{"compound": "zinc blende cadmium oxide", "system": "(110) facet, thickness t = 7.2 Å", "method": "PBE+D3", "ionization energy [eV]": 5.69}
{"compound": "KLi6NaO8Pb2", "space_group": "P1", "method": "PBE0", "computed gap between filled and empty levels [eV]": 3.591}
{"compound": "ordered Ta0.5Nb0.5N", "space_group": "P-6m2", "system": "(11-20) facet, thickness t = 7.3 Å", "method": "LDA", "surface energy [J/m2]": 3.52}
{"compound": "tantala (Ta2O5)", "space_group": "Pbam", "expt.": "Ta2O5 (Pmmm): volume = 12.73 Å³/atom (diffraction)", "method": "r2SCAN", "volume [Å³/atom]": 17.3}